First-principles data

Q: What does PET-OMAD-S (machine-learned potential) give for CuGaAl [Pmmm, No. 47]?
A: The modulus of rigidity (Hill average) is 35.78 GPa, the VRH Young's modulus is 94.47 GPa, the νH is 0.320, the vL (polycrystal) is 4.926 km/s, the isotropic aggregate VS is 2.533 km/s and the Debye temperature (elastic) is 335.8 K.

Task: estimate the r²SCAN result for MoPtNiAl3 [Amm2, No. 38] (uniaxially strained by +2.4% along [100]).
Answer: mean density of states in a window of roughly ±0.2 eV centred on EF 0.463 states/eV per atom, strain energy 3.094 meV/atom and σ_uniaxial (tensile > 0) 3.418 GPa

Q: What does GGA-PBEsol give for LaScO3 [P3m1] (remark: doubtful: the cell is unstable against strain in DFT)?
A: The elastic tensor component C11 is 201.9 GPa, the elastic tensor component C12 is 157.3 GPa, the elastic tensor component C13 is 83.62 GPa, the elastic tensor component C33 is 142.3 GPa and the elastic tensor component C44 is 66.85 GPa.

Q: What does PBE+U give for Y2FeAlO6 [Fm-3m] (at 5 GPa)?
A: The maximum spin magnetic moment on a single atom is 4.322 μB.

Task: estimate the GGA-PBEsol result for Cu3Cl2Br [I4/mmm].
Answer: theoretical density 5.734 g cm⁻³, average distance from each atom to its closest neighbor 2.449 Å, lattice constant a 3.623 Å, lattice constant c 15.07 Å and mean Cu-site bond distance (CN = 6) 2.545 Å

Experimentally, unstrained FeF2 (P42/mnm) has a volume of 12.16 Å³/atom (diffraction).
Q: What does PET-OMat-S (machine-learned potential) give for rutile FeF2 [P42/mnm] (+2% uniaxial strain along [100])?
A: The volume per atom is 12.8 A^3/atom.

Task: estimate the r²SCAN result for a two-dimensional structure of ordered MoSeTe0.5S0.5.
Answer: work function φ 5.16 eV

Experiment gives MnTe (P63/mmc) an ordered moment of 4.35 μB (single crystal, for Mn, single-crystal neutron diffraction at 90 K).
Task: estimate the GGA-PBEsol result for MnTe [Cmcm, No. 63].
Answer: mean density of states in a window of roughly ±0.4 eV centred on EF 0.701 states/eV per atom and maximum spin magnetic moment on a single atom 3.411 μB

Task: estimate the r2SCAN+rVV10 result for Ga2AlBN4 [Cm, No. 8].
Answer: formation energy -0.88 eV per atom

Q: What does SevenNet-l3i5 (machine-learned potential) give for Sc2AlPAs2 [P-6m2] (remark: doubtful: it relaxed to a cell whose proportions differ from the given one's by over 8%)?
A: The formation energy is -0.66 eV per atom.

Q: What does GGA-PBEsol give for LaBiAl2O6 [P4/nbm, No. 125]?
A: The volume per atom is 10.7 A^3/atom.

When NaAu2 (Cu2Mg type (C15), Fd-3m) at ambient pressure is measured, a = 7.81 Å.
Q: What does GGA-PBEsol give for cubic Laves phase NaAu2 (under an applied pressure of 5 GPa)?
A: The lattice constant a is 7.711 Å, the theoretical density is 12.08 g cm⁻³, the average distance from each atom to its closest neighbor is 2.883 Å, the shortest Au nearest-neighbour distance is 2.726 Å, the largest Au–ligand distance in the first coordination shell is 2.726 Å and the volume change is -4.877 %.

Task: estimate the LDA result for hexagonal GeSb4Te7 (biaxial ε∥ = +2%, (0001) plane).
Answer: volume per atom 30.9 A^3/atom

Task: estimate the GFN1-xTB (tight binding) result for Al3PAs2 [Cc, No. 9].
Answer: modulus of rigidity (Hill average) 31.84 GPa, VRH Young's modulus 82.73 GPa, maximum phonon frequency at Γ (simulation cell) 406.9 1/cm, ΔE vs. Imm2 order -0.322 meV/atom, νH 0.299 and hardness (Vickers, empirical estimate) 4.808 GPa

Task: estimate the r²SCAN result for Ta2W3Ge5Si5 [Cm, No. 8] (uniaxially strained by -2.4% along [010]).
Answer: mean density of states in a window of roughly ±0.4 eV centred on EF 0.234 states/eV per atom

Q: What does GGA-PBEsol give for HfVN2 [P4/mmm, No. 123] (collinear AFM, moments changing sign from one (100) plane to the next) (remark: doubtful)?
A: The maximum spin magnetic moment on a single atom is 1.341 μB.

Task: estimate the HSE06@PBE result for ordered Hf0.25Zr0.75S2 [Amm2, No. 38].
Answer: calculated E_gap 1.90 eV

Task: estimate the GGA-PBEsol result for hexagonal La2O3 [P-3m1, No. 164] ((0001) in-plane biaxial strain of -3%, no out-of-plane cell relaxation) (remark: doubtful).
Answer: strain energy 34.84 meV/atom

When Na (Im-3m) is measured, the bulk modulus is 6.7 GPa (from measured elastic constants).
Task: estimate the GGA-PBE result for body-centered cubic Na.
Answer: incompressibility 8 GPa

Q: What does SevenNet-0 (machine-learned potential) give for TiSiC2 [P3m1, No. 156]?
A: The lowest Γ-point phonon frequency excluding acoustic modes (imaginary reported as negative) is 60.11 1/cm.

Task: estimate the MACE-MPA-0 (machine-learned potential) result for TaW [Cmmm] (-2.25% uniaxial strain along [001]).
Answer: volume per atom 16.9 A^3/atom

Task: estimate the GGA-PBE result for ordered Sc0.75In0.25N [Cmmm, No. 65] (uniaxially strained by -2% along [001]).
Answer: largest In–ligand distance in the first coordination shell 2.374 Å and average lateral strain 0.432 %

Task: estimate the PW91 result for ordered In0.5GaAl0.5O3 [R3, No. 146] ((0001) in-plane biaxial strain of +1%, no out-of-plane cell relaxation).
Answer: electron band mass 0.21 mₑ

Experiment gives Pt3Fe (Pm-3m) an ordered moment of 3.3 μB (Cu3Au type, for Fe, 0 K, saturation moment).
Q: What does revPBE give for L12 Pt3Fe [Pm-3m, No. 221]?
A: The mean density of states in a window of roughly ±0.2 eV centred on EF is 1.026 states/eV per atom, the average Fermi velocity is 3.235 10⁵ m/s, the spin polarization near the Fermi level is -32.82 % and the maximum spin magnetic moment on a single atom is 3.252 μB.

Q: What does PET-OMat-S (machine-learned potential) give for Ni2InSb [P4/mmm, No. 123] (remark: without LO-TO splitting)?
A: The highest-frequency Γ mode without LO–TO splitting is 166 1/cm.

Task: estimate the r2SCAN0 result for Ge2SbAlTe5 [P3m1, No. 156] (biaxial ε∥ = -2%, (0001) plane) (remark: doubtful: the step to a band edge, which was taken from another method's bands, may not hold here).
Answer: calculated min. direct gap 1.263 eV

Q: What does revTPSS give for TaNbCN [P-6m2, No. 187] (biaxial ε∥ = +2%, (0001) plane)?
A: The mean density of states in a window of roughly ±0.2 eV centred on EF is 0.518 states/eV per atom.

Task: estimate the GGA-PBEsol result for Sr2H2ClBr [P4mm, No. 99].
Answer: lowest Γ-point phonon frequency excluding acoustic modes (imaginary reported as negative) 90.38 1/cm, ⟨ε∞⟩ 3.896, long-wavelength index of refraction (isotropic average) 1.974 and optical birefringence (extraordinary minus ordinary) 0.005

Task: estimate the mBJ result for LiSb3O8 [P21/c, No. 14] (under an applied pressure of 6 GPa).
Answer: calculated min. direct gap 2.954 eV

Task: estimate the GGA-PBE result for TaSbO5 [I4mm, No. 107].
Answer: lattice constant a 5.335 Å, lattice constant c 9.315 Å, theoretical density 4.795 g cm⁻³ and average distance from each atom to its closest neighbor 1.914 Å

Q: What does r²SCAN give for FeB-type YPt (uniaxial strain ∥ [001]: +2.4%, transverse dimensions constant)?
A: The average distance from each atom to its closest neighbor is 2.922 Å, the shortest Pt nearest-neighbour distance is 2.909 Å and the largest Pt–ligand distance in the first coordination shell is 3.092 Å.

Task: estimate the GGA-PBE result for BSb [P63mc, No. 186].
Answer: theoretical density 5.998 g cm⁻³, average distance from each atom to its closest neighbor 2.280 Å, lattice constant a 3.718 Å, lattice constant c 6.132 Å and mean B-site bond distance (CN = 4) 2.284 Å